First-principles data

When Cs2Br2ClF3 (P3m1) is calculated with SevenNet-l3i5+D3(BJ) (machine-learned potential) (remark: doubtful: it relaxed to a cell whose proportions differ from the given one's by over 8%), the average volume per atom is 34.2 Å3/atom. We ran rVV10 on ReVWMoS$_{8}$ (Cm, monoclinic) and found that its average volume per atom is 18.2 Å3/atom. When V2Rh3 (Immm) is calculated with PBEsol, the average volume per atom is 13.3 Å3/atom. We ran PBEsol on NiPd$_{2}$Te$_{6}$ (P$\bar{3}$1m, trigonal) and found that its average volume per atom is 23.3 Å3/atom. As measured, CuInS2 (I-42d) has a volume of 21.22 Å³/atom (diffraction). When roquesite (copper indium sulfide) is calculated with r2SCAN, the average volume per atom is 21.2 Å3/atom. We ran PET-OMat-S (machine-learned potential) on CaSr$_{2}$GeTe$_{4}$ (P2/m, monoclinic) and found that its average volume per atom is 34.1 Å3/atom. We ran HISS+SOC on RbF$_{2}$ (I4/mmm, tetragonal) and found that its average volume per atom is 19.1 Å3/atom. We ran PBEsol on EuZnCuGa2 (I212121) and found that its average volume per atom is 17.9 Å3/atom. We ran PET-OMat-S (machine-learned potential) on Cd$_{3}$PbSe$_{2}$TeS (Fmm2, orthorhombic) and found that its average volume per atom is 32.8 Å3/atom. When CdCa$_{2}$I$_{6}$ (C2/m, monoclinic) is calculated with r2SCAN+D3(BJ), the average volume per atom is 39.1 Å3/atom. When CdPt$_{10}$SbSi$_{2}$ (I4/mmm, tetragonal) is calculated with r2SCAN+rVV10+SOC, the average volume per atom is 15.7 Å3/atom. We ran PET-MAD-S 1.6 (machine-learned potential) on MgIn2ZnSn2 (Ibam) and found that its average volume per atom is 24.3 Å3/atom. When Ni$_{4}$Pt$_{2}$Pd$_{2}$Co (Imm2, orthorhombic) is calculated with PET-OMat-S (machine-learned potential), the average volume per atom is 13.1 Å3/atom. We ran LDA on hafnium dodecaboride (HfB$_{12}$) (Fm$\bar{3}$m, cubic) and found that its average volume per atom is 7.4 Å3/atom. We ran HSE06 on Al$_{2}$Ga$_{2}$InBAs$_{6}$ (Cm, monoclinic) and found that its average volume per atom is 22.0 Å3/atom. When Y4BiTe3 (Cmmm) is calculated with r2SCAN, the average volume per atom is 29.9 Å3/atom.